Simulation summary

HSE gives Mg1 O4 Te1 (space group #14) a computed bandgap of 3.30 eV. r²SCAN predicts that Bi2 Br1 O4 Sc1 (space group #123) has a computed bandgap of 2.08 eV. In experiments on NiSi (Pnma), the band gap is 0 eV (a metal, no gap). r²SCAN predicts that ε-FeSi-type NiSi has a computed bandgap of 0.00 eV. r²SCAN predicts that Be1 O7 Si2 Sr2 (space group #113) has a computed bandgap of 5.71 eV. r²SCAN predicts that B5 C2 N5 (space group #156) has a computed bandgap of 4.49 eV. HSE gives Li8 S14 Zr5 (space group #12) a computed bandgap of 1.87 eV. HSE06+D3 predicts that C1 K1 N4 (space group #12) has a computed bandgap of 4.95 eV. B3LYP predicts that Cs2AlH5 (space group P4/mmm) has a computed bandgap of 3.56 eV. GGA-PBEsol predicts that Cd2 Li2 Sn1 (space group #127) has a computed bandgap of 0.00 eV. As measured, HgS (P3121) has a band gap of 2.0 eV. DD-RSH-CAM with spin-orbit coupling gives α-HgS a computed bandgap of 2.37 eV. G0W0 with spin-orbit coupling predicts that Cs2 Se2 (space group #71) has a computed bandgap of 3.52 eV. HSE gives Cs2W3O9(TeO3) (space group P63) a computed bandgap of 4.09 eV. r²SCAN predicts that Rh2BeGe (space group Fm-3m) has a computed bandgap of 0.00 eV. HSE gives Au2 Br1 Cl5 Cs2 (space group #107) a computed bandgap of 1.04 eV. GGA-PBE predicts that PdPtAs (space group P-62m) has a computed bandgap of 0.00 eV. As measured, Pb1 Te1 (Fm-3m) has a band gap of 0.3 eV (approximate). r²SCAN+rVV10 gives Pb1 Te1 (space group #166) a computed bandgap of 0.78 eV. HSE predicts that Br4 Hf1 Ti1 (space group #59) has a computed bandgap of 0.94 eV. HSE gives ThHfN2Te (space group I4mm) a computed bandgap of 1.23 eV. HSE gives B3 Na3 O9 Sm2 (space group #40) (remark: 4f levels left out) a computed bandgap of 5.63 eV. HSE predicts that Ag1 I1 In2 Se3 (space group #1) has a computed bandgap of 1.81 eV. In the lab, HgTe (F-43m) shows a band gap of 0 eV (a semimetal, at an unstated temperature). HSE gives coloradoite (HgTe) a computed bandgap of 0.00 eV. HSE gives Be4 Se5 Zn1 (space group #44) a computed bandgap of 3.33 eV. r²SCAN predicts that Ba1 Cu4 Sr1 (space group #191) has a computed bandgap of 0.00 eV. GW (G0W0 from r²SCAN) gives La1 Na1 O4 Si1 (space group #62) (start: r²SCAN) a computed bandgap of 7.01 eV.